Q: What does DFT (PBEsol) give for CsLiPtF₆ (P312)?
A: The elastic stiffness coefficient c33 is 46.80 GPa, the elastic stiffness coefficient c44 is 11.43 GPa, the ν_H is 0.318, the longitudinal sound velocity v_l (polycrystalline) is 2.867 km s⁻¹, the transverse sound velocity v_t of the polycrystalline aggregate is 1.481 km s⁻¹ and the Debye temperature Θ_D from the average sound velocity is 189.0 K.

Task: estimate the r2SCAN meta-GGA result for Sr₂AuSb (Fm3̄m).
Answer: a 7.888 Å, calculated density 6.684 g/cm³, average nearest-neighbor distance ⟨d_NN⟩ 3.416 Å and minimum distance from Au to any other atom 3.416 Å

Q: What does DFT-LDA give for iron monosulfide (P6₃/mmc)?
A: The density of states N(E) averaged over approximately E_F ± 0.4 eV is 1.162 states/eV per atom.

Q: What does SevenNet-l3i5 (machine-learned potential) give for Ca₄SeTe₃ (Cmmm)?
A: The mean atomic volume is 31.1 A^3/atom.

Task: estimate the DFT (PBEsol) result for P₂O₂Te (I4/mmm).
Answer: mean atomic volume 13.8 A^3/atom

Task: estimate the DFT (PBEsol) result for strontium zincate (R3̄m).
Answer: m_h* (harmonic average over directions) 1.326 m_e, polycrystalline shear modulus in the Voigt-Reuss-Hill approximation 13.99 GPa, modulus of elasticity (Hill average) 39.17 GPa, elastic stiffness coefficient c11 84.56 GPa and elastic stiffness coefficient c12 35.99 GPa

Q: What does PBE0-1/3 give for Li2YScI8 (C2/m) (remark: doubtful: it includes the strain energy of another functional's geometry)?
A: The alloy formation enthalpy from the P2/m parent compounds LiYI₄ and LiScI₄ is 1.254 meV/atom.

Q: What does r2SCAN meta-GGA give for Zr2WN3 (Immm)?
A: The lowest Γ-point phonon frequency excluding acoustic modes (imaginary reported as negative) is -121.1 cm^-1.

Task: estimate the DFT (PBEsol) result for manganous oxide (Cmc2₁) (remark: doubtful: it relaxed to a cell whose proportions differ from the given one's by over 8%).
Answer: largest local spin magnetic moment μ_spin 3.713 Bohr magnetons
In experiments on MnO (rocksalt with rhombohedral distortion below the Neel temperature, Fm-3m), the ordered moment is 4.892 μB (for Mn).

Task: estimate the r2SCAN meta-GGA result for Fe₂Co₂Al (R3̄m).
Answer: density of states N(E) averaged over approximately E_F ± 0.2 eV 0.424 states/eV per atom, DOS spin polarization near E_F -27.16 % and largest local spin magnetic moment μ_spin 2.854 Bohr magnetons

Q: What does DFT (PBEsol) give for ZnHg₂O₃ (Cc) (remark: doubtful)?
A: The electron effective mass m* is 0.40 m_e.

Task: estimate the r2SCAN meta-GGA result for WFeIrRh (I4̄m2).
Answer: magnetization M 0.70 μB per atom

Q: What does r2SCAN+D4 give for CaCdOS (P6₃mc) (using the CaCdOSe cell parameters)?
A: The static dielectric constant is 12.4.

Q: What does PET-OMat-S (machine-learned potential) give for Ba₄ZnCuO₆ (C2/m)?
A: The bulk modulus B_0 is 75 GPa.

Q: What does LAK give for 1T-MnO2 (P-3m1)?
A: The largest local spin magnetic moment μ_spin is 2.944 Bohr magnetons.
Experimentally, MnO2 (rutile, P42/mnm) has an ordered moment of 2.34 μB (for Mn, neutron scattering).

Q: What does HISS give for FeIr₂Cd₃ (P4/mmm) (remark: not the ground state; without LO-TO splitting)?
A: The highest optical phonon frequency at Γ is 208 cm^-1.

Task: estimate the BEEF-vdW result for palladium (Cmcm).
Answer: density of states N(E) averaged over approximately E_F ± 0.4 eV 1.969 states/eV per atom

Task: estimate the optB88-vdW result for MgPb₂SSe₂ (P3̄m1).
Answer: m_h* (harmonic average over directions) 0.201 m_e

Q: What does HSE06 hybrid DFT give for Cd3Hg2Zn3S8 (P3m1) (at 1.5 GPa)?
A: The calculated electronic band gap is 1.64 eV.

Q: What does PET-MAD-S 1.6+D3(BJ) (machine-learned potential) give for KBaHgSb (F-43m)?
A: The lowest Γ-point phonon frequency excluding acoustic modes (imaginary reported as negative) is 44.23 cm^-1.

Task: estimate the rev-vdW-DF2 result for BaAu₂SiTe₃Se (Cm) (using the BaAg₂SiTe₃Se cell parameters).
Answer: calculated electronic band gap 0.00 eV

Task: estimate the PET-MAD-S 1.6 (machine-learned potential) result for InGaO₃ (R3c) (under biaxial strain of +0.75% in the (0001) plane).
Answer: total energy per atom referenced to zero strain 1.590 meV/atom and average in-plane stress (tensile positive) 3.084 GPa

Task: estimate the DFT (PBEsol) result for spinel cadmium indium oxide (-0.5% uniaxial deformation along [001]).
Answer: mean atomic volume 13.9 A^3/atom
When unstrained CdIn2O4 (Fd-3m) is measured, the volume is 13.75 Å³/atom (diffraction).

Task: estimate the r2SCAN meta-GGA result for CaHgCl2 (R-3m).
Answer: mean atomic volume 32.9 A^3/atom